We ran r²SCAN+U on MgCuAgF₆ (C2/c) and found that its volume is 12.5 Å³ per atom.
When NbIrGe (Pnma) is calculated with r2SCAN, the volume is 15.6 Å³ per atom. Measurements on it find a volume of 15.52 Å³/atom (diffraction).
We ran r2SCAN on Ga₄Ba₇Ge₉ (Fmm2) and found that its volume is 28.8 Å³ per atom.
When CaCu5-type Fe₅Y is calculated with r2SCAN, the volume is 15.0 Å³ per atom. Experimentally, it has a volume of 13.90 Å³/atom (diffraction).